Computed values

| formula | space group | system | functional | remark | result | measured |
|---|---|---|---|---|---|---|
| ilmenite-type ZnSnO3(0001) slab | R-3 | - | r2SCAN meta-GGA | - | ionization energy 7.06 eV | - |
| Al2Te2Se(110) slab | Imm2 | - | the study of adsorption in HSE06 (starting from r²SCAN+rVV10's structures) | - | energy of adsorption of CO from the Heyd–Scuseria–Ernzerhof (HSE06) functional -0.53 eV | - |
| Hg2Tl2Te | R-3m | - | optB86b-vdW | - | atomic volume 31.2 A^3/atom | - |
| AgHg2BSe4 | I-4 | - | r2SCAN meta-GGA | - | total magnetic moment per atom 0.00 μB/atom | - |
| PtCd7Sb16 | I222 | - | r²SCAN+rVV10 | - | total magnetic moment per atom 0.00 μB/atom | - |
| Hf2MoO6 | P21/c | - | r²SCAN+rVV10 | - | formation energy from the elements -3.25 eV/atom | - |
| paraelectric BaAl2O4(0001) slab | - | - | band alignment in G0W0 (on r²SCAN's bands) | from the mean of two faces 1.0 eV apart; about 0.4 eV more on a face of like energy | G0W0 ionization potential of the most stable surface 7.67 eV; E_vac − E_CBM (G_0W_0) 0.90 eV | - |
| nickeline (NiAs) | - | (10-12) surface plane, spin polarisation off | DFT (PBEsol) | - | surface energy per unit area 1.10 J/m^2 | - |
| LaIrO3 | Pnma | interstitial O | r2SCAN meta-GGA | - | O binding energy (one added atom) -1.31 eV; V(host + one O atom) − V(host) 10.8 Å^3; Δμ_tot of the cell upon incorporation of a single O atom 0.00 μ_B | - |
| clinopyroxene-type LiVO3 | - | - | DD-RSH-CAM | - | calculated energy band gap 6.52 eV | band gap = 3.1 eV (powder, 295 K, diffuse reflectance) |
| CuNiPdO4 | Imma | neutral O vacancy defect (Vac_O), O-rich limit | r2SCAN meta-GGA | - | defect formation enthalpy ΔHf 2.04 eV | - |
| Hg2GeSiP4 | I-4 | - | r²SCAN+rVV10 | - | atomic volume 21.5 A^3/atom | - |